We ran DFT-LDA on Pb3SeTe2 (C2/c, No. 15) (remark: doubtful: it includes the strain energy of another functional's geometry) and found that its formation energy is -0.37 eV per atom.
When CdHg2MnS4 (Cm, No. 8) is calculated with HSE06 hybrid DFT (remark: not the ground state), the density is 5.802 g cm⁻³, the mean distance to the closest neighbouring atom is 2.499 angstrom, the cell parameter a is 13.70 angstrom, the cell parameter along the b axis is 4.144 angstrom, the lattice constant c is 7.137 angstrom and the angle between the a and c axes of the conventional cell is 100.1 degrees.
We ran LMBJ on Ca2Sc2O5 (C2/m) and found that its computed min. direct gap is 5.146 eV.
We ran HSE06 hybrid DFT on Cu2AuIn (P4/mmm, No. 123) and found that its V/N is 15.7 Å³/atom.
We ran r2SCAN+rVV10 on 2H-VTe2 and found that its electronic DOS in a window of about ±0.2 eV centered on the Fermi energy is 0.168 states/eV per atom, its degree of spin polarisation around EF is 55.87 % and its largest atomic spin magnetic moment is 1.218 Bohr magnetons.
When ordered Cd0.5Hg0.5S (I-42d, No. 122) (+1.5% biaxial strain in the (100) plane, other dimensions held) is calculated with r2SCAN meta-GGA (remark: without LO-TO splitting), the top zone-centre optical mode is 270 1/cm.
When sudovikovite (PtSe2) (+1.5% uniaxial strain along [11-20]) is calculated with vdW-DF2 (remark: without LO-TO splitting), the top zone-centre optical mode is 196 1/cm.
We ran GGA-PBEsol on IrPd3Cu4 (P4/mmm, No. 123) and found that its elastic constant C33 is 219.4 GPa, its elastic constant C44 is 103.7 GPa, its νH is 0.364, its longitudinal wave speed cL in a polycrystal is 4.820 km/s, its transverse acoustic velocity vT in polycrystalline form is 2.228 km/s and its Debye temperature from elastic constants is 318.1 K.
We ran r2SCAN meta-GGA on C54 TiSi2 (Fddd, No. 70) (+2.4% uniaxial strain along [001], other dimensions held) (remark: doubtful) and found that its strain energy per atom is 9.744 meV atom⁻¹.
When GaOF (R3m, No. 160) (at 6 GPa) is calculated with rVV10 (remark: without LO-TO splitting), the top zone-centre optical mode is 556 1/cm.
We ran GGA-PBEsol on ordered MgPbS0.5Se1.5 (P3m1, No. 156) and found that its mean electronic dielectric constant ε∞ is 6.623 and its orientationally averaged refractive index in the long-wavelength limit is 2.574.
Measurements on unstrained Pd3Sn (Pm-3m) find a volume of 15.71 Å³/atom (diffraction). We ran DFT-LDA on L12 Pd3Sn (+3% biaxial strain in the (110) plane) and found that its V/N is 15.8 Å³/atom.
We ran HSE12s on Pb3In2O5Se (P4/mmm) and found that its V/N is 17.0 Å³/atom.
We ran r2SCAN meta-GGA on AgAuIn2Te4 (Fmm2, No. 42) and found that its mean electronic dielectric constant ε∞ is 7.745 and its orientationally averaged refractive index in the long-wavelength limit is 2.783.
When CaYSi2 (Amm2, No. 38) is calculated with PET-OMAD-S (machine-learned potential), the K0 is 71 GPa.
In experiments on SrO (Fm-3m), the volume is 14.99 Å³/atom (diffraction). When rock-salt SrO (Fm-3m, No. 225) is calculated with DFT-LDA, the V/N is 16.2 Å³/atom.